compound	space group	system	method	remark	ω_max(Γ) [cm-1]	experiment
half-Heusler FeTaSb	-	-	WC	without LO-TO splitting	277	-
rock-salt lanthanum monotelluride	-	-4.5% biaxial strain in the (111) plane	DFT (PBE)	without LO-TO splitting	153	-
CaF2 (calcium fluoride)	No. 225	-	DFT-LDA	without LO-TO splitting	340	highest zone-centre phonon = 323 cm⁻¹ (fluorite, single crystal, 300 K, Raman spectroscopy)
wurtzite AlN	P63mc	at 2 GPa	PET-OMat-S (machine-learned potential)	without LO-TO splitting	712	AlN (F-43m): highest zone-centre phonon = 646 cm⁻¹ (film, infrared spectroscopic ellipsometry)
Zn2BaP2	No. 139	-	DFT (PBEsol)	without LO-TO splitting	301	-
AlGaSc2N4	No. 160	-	DFT (PBEsol)	without LO-TO splitting	706	-
fluorite-type CoSi2	Fm-3m	+2% uniaxial strain along [110], other dimensions held	r2SCAN meta-GGA	without LO-TO splitting	340	-
BeHgS2	No. 160	-	DFT-LDA	without LO-TO splitting	602	-
SiRuGe	No. 129	-	DFT (PBEsol)	without LO-TO splitting	451	-
B32 ZnLi	-	-	DFT (PBEsol)	without LO-TO splitting	412	-
PbZnY	No. 216	-	DFT (PBEsol)	without LO-TO splitting	175	-
MgAg2Al	Fm-3m	-	DFT (PBEsol)	without LO-TO splitting	252	-
zinc-blende ZnS	-	+1.2% biaxial strain in the (001) plane	DFT (PBE)	without LO-TO splitting	260	unstrained ZnS (F-43m): highest zone-centre phonon = 276.9 cm⁻¹ (inelastic neutron scattering at room temperature)
Ti2CuAg	No. 156	-	DFT (PBEsol)	without LO-TO splitting	282	-
PtWGe2	No. 225	-	DFT (PBE)	without LO-TO splitting	187	-
ScTi2N	No. 194	-	DFT (PBEsol)	without LO-TO splitting	566	-